Calculated properties

YSc2InN4 (I4/mmm, #139) was studied in LAK (remark: doubtful: it includes the strain energy of another functional's geometry), where its energy of formation equals -1.43 eV per atom.
Al2TeSe (R3m, #160) was studied in PET-OMAD-S+D3(BJ) (machine-learned potential), where its energy of formation equals -0.38 eV per atom.
Within PET-MAD-S 1.6 (machine-learned potential), Ag2HN (R3m, #160) is found to have an energy of formation of 0.64 eV per atom.
PbNbVO6 (R3) was studied in PBE+U, where its energy of formation equals -2.47 eV per atom.
TaI4 (P4/mcc, #124) was studied in r2SCAN meta-GGA, where its energy of formation equals -0.55 eV per atom.
Within DFT-LDA, Cd4SSe2Te (P3m1, #156) (remark: doubtful: it includes the strain energy of another functional's geometry) is found to have an energy of formation of -0.48 eV per atom.
As measured, HfH2 (I4/mmm) has a formation enthalpy of -142 kJ/mol (H2 reaction calorimetry at 334 K). ε-HfH2 (I4/mmm) was studied in DFT (PBE), where its energy of formation equals -0.50 eV per atom.
NaNdBiI (P4/mmm) was studied in MACE-MPA-0 (machine-learned potential), where its energy of formation equals -1.02 eV per atom.
Experimentally, AlSb (zincblende, F-43m) has a formation enthalpy of -50.2 kJ/mol (300 K). AlSb (Cmcm) was studied in DFT (PBEsol), where its energy of formation equals 0.00 eV per atom.
AlB5P6 (P-6m2, #187) was studied in PET-OMAD-S (machine-learned potential) (remark: doubtful: it includes the strain energy of another functional's geometry), where its energy of formation equals 0.37 eV per atom.
AgInSn (P3m1, #156) was studied in PET-OMat-S (machine-learned potential), where its energy of formation equals 0.03 eV per atom.
Within PET-OMat-S (machine-learned potential), CoNi2Fe (P4/mmm) is found to have an energy of formation of -0.06 eV per atom.
Hf2ZrGeO8 (Pmm2) was studied in vdW-DF2 (remark: doubtful: it includes the strain energy of another functional's geometry), where its energy of formation equals -3.14 eV per atom.
Within DFT (PBEsol), LiAgSn2 (P-3m1, #164) is found to have an energy of formation of -0.13 eV per atom.
PbCdSe2 (Cm) was studied in DFT (PBEsol), where its energy of formation equals -0.41 eV per atom.
SnHf3Ge4 (P3m1) was studied in PET-MAD-S 1.6 (machine-learned potential), where its energy of formation equals 0.13 eV per atom.
Within PET-MAD-S 1.6 (machine-learned potential), Cd8SSe3Te4 (C2/m, #12) is found to have an energy of formation of -0.52 eV per atom.
Within LAK, Sn5C4Ge (R3m) (remark: doubtful: it includes the strain energy of another functional's geometry) is found to have an energy of formation of 0.87 eV per atom.
PtZnAl (F-43m, #216) was studied in rSCAN, where its energy of formation equals -0.66 eV per atom.
Within DFT (PBE), CaLa2Co2 (C2/c, #15) is found to have an energy of formation of 0.00 eV per atom.
SrPbZr2O6 (Pmm2, #25) was studied in MACE-MPA-0+D3(BJ) (machine-learned potential), where its energy of formation equals -3.04 eV per atom.
Within PBE+U, K2VCrF8 (P2/c, #13) is found to have an energy of formation of -3.16 eV per atom.
Within DFT (PBEsol), Ti3GaO6 (R3, #146) is found to have an energy of formation of -2.69 eV per atom.
Within PW91, Zn3SSeTe (P3m1, #156) (remark: doubtful: it includes the strain energy of another functional's geometry) is found to have an energy of formation of -0.62 eV per atom.